Na2O in Pn-3m by r²SCAN → electron effective mass m* 0.31 m₀
BiSc₂InN₄ in P4/mmm, no. 123, at the lattice parameters of YSc₂InN₄ by r²SCAN → near-Fermi-level density of states (DOS, window half-width ≈ 0.2 eV) 0.122 states/eV per atom
Ta3As5 in Pmmm, at 4 GPa by r²SCAN → near-Fermi-level density of states (DOS, window half-width ≈ 0.2 eV) 0.502 states/eV per atom
Ni in Fm3̄m, no. 225, uniaxial strain ε = +0.8% along [001] by LDA → near-Fermi-level density of states (DOS, window half-width ≈ 0.2 eV) 1.691 states/eV per atom, average electron speed at the Fermi level 2.802 10⁵ m/s, spin polarisation in the vicinity of the Fermi level -78.92 %, highest spin magnetic moment among all atomic sites 0.640 μB [measured: unstrained Ni (Fm-3m): ordered moment 0.6 μB (for Ni, reduced to saturation at 0 K)]
zinc-blende InP by GW (G₀W₀@LDA) → calculated bandgap 1.2 eV [measured: band gap 1.35 eV (sphalerite, at Γ)]
SnZnTe₂ in R3̄m, no. 166 by GGA-PBEsol → near-Fermi-level density of states (DOS, window half-width ≈ 0.2 eV) 0.323 states/eV per atom, average electron speed at the Fermi level 7.659 10⁵ m/s
SbFeNi₂O₆ in R3, no. 146, biaxially strained by +2% in the (0001) plane by GGA-PBE (remark: doubtful) → near-Fermi-level density of states (DOS, window half-width ≈ 0.2 eV) 0.229 states/eV per atom, spin polarisation in the vicinity of the Fermi level -99.51 %, strain energy per atom 7.593 meV atom⁻¹
WMo₂N₃ in C2/m, no. 12, C2/m ordering, 33% unlike pairs by r²SCAN → mean atomic volume 10 Å³ per atom
SrTi₂B₂O₇ in R32, no. 155, uniaxial strain ε = -1.5% along [112̄0] by GGA-PBEsol → highest spin magnetic moment among all atomic sites 0.874 μB, strain energy per atom 0.758 meV atom⁻¹, longitudinal stress in uniaxial tension (+) or compression (−) -0.916 GPa
Pb₂SbNbO₆ in Amm2, no. 38 by r²SCAN → calculated bandgap 0.5 eV
Nb₃AsP₂ in Cm, no. 8 by PET-MAD-S 1.6 (machine-learned potential) → K0 166 GPa
ordered Ge₀.₇₅Si₀.₂₅ in P3m1, no. 156 by LDA (remark: without LO-TO splitting) → highest Γ-point phonon frequency 406 1/cm
CoSi in F-43m by r²SCAN → mean atomic volume 16 Å³ per atom
HfTaCSi in P4/mmm, no. 123 by MACE-MPA-0 (machine-learned potential) (remark: without LO-TO splitting) → highest Γ-point phonon frequency 426 1/cm
RbKPtI₆ in F4̄3m, no. 216, uniaxial strain ε = +1.5% along [111] by GGA-PBEsol → calculated lowest direct band-gap energy E_dir 0.256 eV
Hf5SiN8 in I-4 by LDA (remark: without LO-TO splitting) → highest Γ-point phonon frequency 818 1/cm
H₂Sb₂TiO₆ in P3̄m1, no. 164, at the lattice parameters of H₂Sb₂ZrO₆ by PBE+D3(BJ) → electron effective mass m* 0.57 m₀
TaNb₃As₂N₂ in Pmm2, no. 25 by GGA-PBEsol (remark: without LO-TO splitting) → highest Γ-point phonon frequency 510 1/cm
SiO2 in P3121 by LDA → static k value 5 [measured: static permittivity 4.5 (quartz, approximate)]
Fe₂Co₃Pt in Cmmm, no. 65, (100) biaxial strain, ε∥ = +1.6%, ε⊥ = 0 by PET-OMat-S (machine-learned potential) → strain energy per atom 8.245 meV atom⁻¹, average in-plane stress (σxx + σyy)/2 (tensile > 0) 6.536 GPa
ordered Si₀.₂₅Ge₀.₇₅C in P4̄3m, no. 215, biaxially strained by +1.5% in the (111) plane by HSE06@PBE → calculated lowest direct band-gap energy E_dir 2.413 eV
Ni₃Si₅Bi in P3m1, no. 156 by r²SCAN (remark: doubtful: it includes the strain energy of another functional's geometry) → enthalpy of formation -0.2 eV atom⁻¹
Al₃PAsSb in P3m1, no. 156 by GGA-PBE → calculated bandgap 0.6 eV
ordered GeS₀.₅Se₀.₅ in R3̄m, no. 166 by PET-OMat-S (machine-learned potential) (remark: without LO-TO splitting) → highest Γ-point phonon frequency 178 1/cm